We ran GGA-PBEsol on the cobalt nickel vanadium selenide CoNiV4Se8 (P-1) (at 5 GPa) and found that its atomic volume is 15.6 Å³/atom.
When Ga2 S1 Sb2 Se5 (Cm) is calculated with HSE06+D3, the atomic volume is 24.5 Å³/atom.
When the silver zinc aluminum selenide AgZn2AlSe4 (Pm) is calculated with vdW-DF-C09, the atomic volume is 24.1 Å³/atom.
We ran optPBE-vdW on the molybdenum gallium carbide Mo2Ga2C (P6_3/mmc) (-1.6% uniaxial strain along [0001]) and found that its atomic volume is 14.8 Å³/atom.
When the magnesium nickel gallium oxide Mg2NiGaO6 (R3) (-1% biaxial strain in the (0001) plane) is calculated with GGA-PBEsol, the atomic volume is 9.5 Å³/atom.
We ran SCAN+rVV10 on the barium calcium osmium oxide Ba2CaOsO6 (I4/m) (remark: not the ground state) and found that its atomic volume is 14.5 Å³/atom. Measurements on Ba2CaOsO6 (Fm-3m) find a volume of 14.60 Å³/atom (diffraction).
When Ag3 Cl1 I2 (Imm2) is calculated with SCAN+rVV10, the atomic volume is 31.1 Å³/atom.
We ran optPBE-vdW on Ga4Al2As3Bi3 (P3m1) and found that its atomic volume is 28.7 Å³/atom.